First-principles data

Se (elemental selenium) (P3121), (0001) in-plane biaxial strain of -2.25% by PBE+D3 → volume 25 Å³/atom; vs expt.: unstrained Se (P3221): volume 27.10 Å³/atom (diffraction)
ZrO2 (zirconium(IV) oxide) (P42/nmc), -0.5% [001] uniaxial strain by DFT (PBE) → mean transverse strain 0.048 %
Li3AlAs2Mo2O14 (P-1), +2.4% [001] uniaxial strain by SevenNet-0+D3(BJ) (machine-learned potential) → energy relative to the unstrained cell 1.833 meV/atom, uniaxial stress, positive in tension 1.845 GPa
SnCoMgO4 (Pnma) by r2SCAN meta-GGA → net moment 0.4 μB/atom
CuPt-ordered GaP0.5As0.5 by r²SCAN+D4 → lowest optical phonon at the zone centre (negative if imaginary) 72.89 cm⁻¹
InGaAlP3 (P3m1) by GFN1-xTB (tight binding) (remark: without LO-TO splitting) → top optical phonon 379 cm-1
SnAgNi2 (F-43m) by MACE-MPA-0 (machine-learned potential) → volume 15 Å³/atom
In3BP2As2 (Pm) by PET-OMat-S (machine-learned potential) → energy of formation 0.1 eV/atom
Fe4CoPt2Ni (Cm), -0.75% biaxial strain in the (001) plane by PET-OMat-S (machine-learned potential) → volume 13 Å³/atom
Mo2SeTe3 (Pm), -1% biaxial strain in the (001) plane by r²SCAN+D3(BJ) → longest distance from Mo to its first shell of neighbours 2.856 Å, strain normal to the (001) plane 1.353 %
CuPt (P3m1) by r2SCAN meta-GGA → lattice constant a 2.706 Å, lattice constant c 12.92 Å, density 15.72 g/cm³, mean distance to the nearest neighbour 2.589 Å, shortest distance from Pt to another atom 2.629 Å; vs expt.: CuPt (hongshiite, R-3m): density 15.75 g/cm³
ScLaBr4Cl2 (Pm), -1.5% [001] uniaxial strain by PET-OMat-S+D3(BJ) (machine-learned potential) → volume 29 Å³/atom
zinc blende indium monophosphide (F-43m), (001) in-plane biaxial strain of +2% by SCAN → energy relative to the unstrained cell 5.504 meV/atom, mean in-plane stress, positive in tension 1.840 GPa
Zn3Al2SnO8 (Cm), on the lattice of Cd3Al2SnO8 by HSE03 → calculated smallest direct gap 2.695 eV
Al2Se3 (dialuminum triselenide) (R3), (0001) in-plane biaxial strain of +1.5% by PBE+D4 → hole mass (harmonic mean over directions) 1.243 m_e, energy relative to the unstrained cell 3.230 meV/atom, mean in-plane stress, positive in tension 1.387 GPa
GeAsSe, isolated sheet, uniaxially strained in-plane by -1%, normal to a shortest lattice vector by DFT (PBE) → energy relative to the unstrained cell 0.400 meV/atom, uniaxial stress, positive in tension -0.243 N/m
CuCl2, sheet, +2% biaxial strain in its plane by DFT (PBE) → ionization energy 6.7 eV
W2Se3Te, sheet, +3% uniaxial strain in its plane, at right angles to a shortest lattice vector, other dimensions held by PET-OMat-S (machine-learned potential) → energy relative to the unstrained cell 8.998 meV/atom, uniaxial stress, positive in tension 2.844 N/m
ZnLaPO (P4/nmm) by PET-OMAD-S (machine-learned potential) (remark: without LO-TO splitting) → top optical phonon 406 cm-1
GeSe (germanium(II) selenide), isolated sheet, strained +1.5% along both in-plane axes by DFT-LDA → ionization energy 4.7 eV
Ta2HfZrSi2 (Amm2), external pressure of 6 GPa by DFT-LDA → density of states within about 0.2 eV of the Fermi level 0.741 states/eV per atom
Lu2ScAlO6 (P4/mmm) by DFT (PBEsol) (remark: doubtful) → hole mass (harmonic mean over directions) 0.663 m_e
ordered VS1.5Se0.5, isolated sheet by DFT (PBEsol) → density of states within about 0.2 eV of the Fermi level 0.573 states/eV per atom, spin polarisation near the Fermi level -12.45 %, largest spin moment on one atom 0.699 μB
HfTaNbN3 (Cm), +3.38% shear strain between [001] and [010] by r2SCAN meta-GGA → calculated band gap 0.0 eV
InSc2YN4 (Pmm2) by HSEsol → calculated smallest direct gap 1.733 eV
BiAgLi2 (Fm-3m) by DFT-LDA → energy of formation -0.4 eV/atom
HfZrGeN (R3m), -3% [0001] uniaxial strain by PET-OMat-S (machine-learned potential) → energy relative to the unstrained cell 3.934 meV/atom, uniaxial stress, positive in tension -3.026 GPa
Pb5ZrMn4O15 (Pmm2) by PBE+U → volume 13 Å³/atom
SnHfCs4Cl12 (R-3m), (10-10) in-plane biaxial strain of +1.5% by PET-OMat-S (machine-learned potential) → energy relative to the unstrained cell 0.743 meV/atom, mean in-plane stress, positive in tension 0.218 GPa
AlCrHfC (P63mc) by DFT-LDA (remark: doubtful: it includes the strain energy of another functional's geometry) → energy of formation -0.4 eV/atom
TiZr2HfSi8 (Amm2) by DFT (PBEsol) → energy of formation -0.7 eV/atom
InGa2P3 (P3m1) by PET-OMAD-S (machine-learned potential) → volume 22 Å³/atom